At the r²SCAN+rVV10 level, AgScS2 (Fd-3m, No. 227) shows a net magnetic moment of 0.00 μB per atom.
At the hybrid DFT (HSE06) level, CsXeF7 (P2_13, No. 198) shows a theoretical band gap of 4.87 eV.
According to hybrid DFT (HSE06), BaCN2 (I4/mcm, No. 140) has a theoretical band gap of 3.86 eV.
According to r²SCAN+rVV10, beta-ZrSi has a density of 5.66 g/cm³, an energy above competing phases of -105 meV/atom, a cohesive energy of 6.40 eV/atom and a states at Fermi level of 0.24 per eV per atom. As measured, ZrSi (phase not stated) has a density of 5.65 g/cm³ (X-ray).
According to DFT (r2SCAN), BaSrTi2N4 (P4mm, No. 99) has a theoretical least direct gap of 1.19 eV.
According to DFT (r2SCAN), Na2SO4·H2O (P2_1, No. 4) has a density of 2.01 g/cm³, an energy above competing phases of 32 meV/atom and a cohesive energy of 4.06 eV/atom.
According to hybrid DFT (HSE06), Li3WO3N (I-43m, No. 217) has a theoretical least direct gap of 3.14 eV and a theoretical band gap with spin-orbit coupling of 3.03 eV.
At the r²SCAN+rVV10 level, Rh3Ga5 (P-1, No. 2) shows a volume of 14.8 Å³ per atom.
According to r²SCAN+rVV10, KPdH2 (Cmcm, No. 63) has a highest plasma frequency of any direction of 4.73 eV and a difference between the highest and the lowest plasma frequency of 4.02 eV.
According to DFT (PBEsol), Ta4SiP (P4/mcc, No. 124) has a formation energy of -0.66 eV per atom.
According to DFT (r2SCAN), Na2Ba2O3 (I2_13, No. 199) has a theoretical least direct gap of 2.56 eV.
According to r²SCAN+rVV10, scheelite-type AgTcO4 has a density of 5.69 g/cm³, an energy above competing phases of -166 meV/atom and a cohesive energy of 4.78 eV/atom.
At the hybrid DFT (HSE06) level, Ca2PdTiO6 (P21/m) shows a theoretical least direct gap of 2.04 eV.
At the DFT (r2SCAN) level, Ag2SnTeI2 (R3m, No. 160) shows a net magnetic moment of 0.00 μB per atom.
According to DFT (r2SCAN), spinel Lu2CdS4 has a volume of 24.2 Å³ per atom. When it is measured, the volume is 23.41 Å³/atom (diffraction).
At the r²SCAN, of the electrons alone, at long wavelengths level, BiO(IO3) (P21/c) shows a refractive index of 2.295 and a birefringence of 0.193.
At the DFT (r2SCAN) level, AcGaSiH (P3m1) shows a net magnetic moment of 0.00 μB per atom.
At the a learned potential, at 300 K with vibrations, on a structure that the potential relaxed and DFT didn't level, Nb5Ga3B (P6_3/mcm, No. 193) shows a volume at 300 K with vibrations by a learned potential of 15.52 Å³ per atom.
At the DFT (r2SCAN) level, NaIn2 (Imma) shows a net magnetic moment of 0.00 μB per atom.
According to rev-vdW-DF2, CsSnF3 (R3c, No. 161) has a formation energy of -2.61 eV per atom.
At the DFT (r2SCAN) level, CsP2ON3 (Ima2) shows a formation energy of -1.07 eV per atom.
According to PBEsol, from the optical spectrum, LiGe (P4/mmm, No. 123) (wavelength: 633, thickness: 10) has a plasma energy of the free electrons of 9.56 eV.
According to r²SCAN, averaged at 300 K, LiSrSb (P-6m2) has a mean hole mass of 0.521 mₑ.
At the isotropic Eliashberg theory in PBEsol level, CaCu2Si2 (I4/mmm, No. 139) shows a superconducting temperature by isotropic Eliashberg theory of 0.0 K.